Simulation summary

At the DFT-PBE level, Zr2TiSiO8 (I-4m2) (-2% biaxial strain in the (001) plane) shows a computed minimum direct band gap of 3.497 eV.

At the GW (G0W0 from PBEsol) level, In3AlGa2N6 (P31m) shows a computed minimum direct band gap of 0.964 eV.

At the PBE0@PBE level, MgAl2O4 (Imma) (+2.4% biaxial strain in the (010) plane, other dimensions held) shows a computed minimum direct band gap of 6.624 eV.

At the HSE06@PBE level, ordered SnS0.5Se1.5 (P-3m1) (pressurized to 1.5 GPa) shows a computed minimum direct band gap of 1.592 eV.

At the HSE06@PBE level, an atomically thin sheet of PtS2 (platinum disulfide) shows a computed minimum direct band gap of 2.711 eV.

At the B3LYP level, W3MoS8 (P-6m2) (+2.4% uniaxial strain along [0001], other dimensions held) shows a computed minimum direct band gap of 2.514 eV. In experiments on Mo0.25W0.75S2 (alloy, P63/mmc), the band gap is 2.27 eV (1 layer, 300 K, scanning tunnelling spectroscopy).

According to HSE06@PBE, HfPtS2Se2 (Pm) (shear strain of +4.5% between the [010] and [100] directions) has a computed minimum direct band gap of 1.346 eV.

According to revPBE, CdZn2O3 (P3m1) has a computed minimum direct band gap of 0.151 eV.

According to DFT-PBE, Au2BiSbSe4 (Cc) (using the Au2BiSbS4 cell parameters) has a computed minimum direct band gap of 1.032 eV.

At the DFT-PBEsol level, Ge2N2O (Cmc2_1) ((001) in-plane biaxial strain of +1%, no out-of-plane cell relaxation) shows a computed minimum direct band gap of 2.750 eV.

According to GLLB-SC, ordered Sn1.5GeSi0.5N4 (Pm) (under biaxial strain of +2% in the (001) plane) has a computed minimum direct band gap of 2.252 eV.

According to PBE0@PBE, ordered Cs0.5Na0.5O4I (R-3m) has a computed minimum direct band gap of 5.248 eV.

According to PBE0@PBE, γ-triphosphorus pentanitride has a computed minimum direct band gap of 5.522 eV.

According to DFT-r2SCAN, HfSiO4 (hafnium silicate) (C2) has a computed minimum direct band gap of 5.302 eV.

At the DFT-PBEsol level, ordered Hf0.5Ti0.5O2 (P-42_1m) (ε = +1% along [100], all other strain components zero) shows a computed minimum direct band gap of 2.415 eV.

According to B3PW91, ordered In0.5Al0.5P (P-4m2) (under uniaxial strain of -1% in the [001] direction) has a computed minimum direct band gap of 2.951 eV. When In0.5Al0.5P (zincblende random alloy, F-43m) is measured, the smallest direct gap is 2.6 eV (film, low-temperature optical absorption).